DFT results

At the r2SCAN meta-GGA level, NbCoB₂ (Pnma) shows a K_0 of 277 GPa. According to r²SCAN+U, at 300 K with vibrations, orthorhombic perovskite CaCrO₃ has a r2SCAN+U volume at 300 K including vibrational effects of 10.61 Å³ per atom. According to derived from AMSET without the carriers' screening of phonons (r²SCAN's bands fitted to HSE06's, with spin-orbit coupling), and from the phonons' Boltzmann equation (r²SCAN+rVV10), Sn3S4 (C2/m) has an n-type zT_max at 600 K with κ_lat extrapolated from 300 K of 0.433. At the r²SCAN+U level, Cu2CoSiO5 (P21) shows a position of the strongest infrared absorption line of 912 cm⁻¹, an I_IR of the most intense line of 614 km/mol per formula unit, a total IR intensity per unit volume of 57.82 km/mol per Å³, a fraction of the total IR intensity in the strongest line of 11 % and a highest zone-centre vibrational wavenumber excluding the longitudinal-optical (LO) shift of 1005 cm⁻¹. In experiments on PtSnS (orthorhombic), the density is 10.06 g/cm³ (X-ray density). According to r2SCAN meta-GGA, PtSnS (Pca2₁) has a density of 9.82 g cm⁻³, a signed distance to the hull of all other phases (positive above) of -100 meV atom⁻¹ and a cohesive energy per atom of 4.63 eV/atom. At the r²SCAN+U level, Cu₂MoO₄ (Fddd) shows a density of 4.19 g cm⁻³ and a signed distance to the hull of all other phases (positive above) of 76 meV atom⁻¹. Experimentally, YB12 (Fm-3m) has a linear thermal expansion coefficient of 6.6 10⁻⁶/K (UB12 type, 298 to 873 K). At the r²SCAN, quasi-harmonic to first order level, YB12 (Fm-3m) shows a mean linear thermal expansion coefficient at 300 K from r2SCAN of 3.9 ppm/°C, an average linear thermal expansion coefficient from 300 to 1000 K calculated with r2SCAN of 6.4 ppm/°C, a r2SCAN Grüneisen parameter γ at 300 K of 0.95 and a (∂P/∂T)_V at 300 K (r2SCAN) of 2.51 MPa/K. As measured, Ca2ZnN2 (I4/mmm) has a band gap of 1.6 eV (crystalline Ca2ZnN2, powder). According to G0W0 with spin-orbit coupling, Ca2ZnN2 (I4/mmm) has a calculated bandgap of 1.88 eV. At the r2SCAN meta-GGA level, the (1 0 0) ordered In₀.₅Al₀.₅Se surface (I4/mcm) (remark: perhaps lowered by a distortion) shows a surface energy per unit area of 0.18 J/m^2. According to r2SCAN meta-GGA, the (1 2 0) LiVN₂ surface (Pna2₁) has a surface energy per unit area of 1.47 J/m^2. According to Boltzmann equation in PBEsol, PbPo (Fm-3m) (temperature: 300, grain: 20) has an average fractional linewidth Γ/ω at T = 300 K from the phonon BTE with PBEsol force constants of 5.24 %. At the r²SCAN+rVV10 level, SrHfGeO₅ (C2/c) shows an average volume per atom of 13.8 Å³ per atom.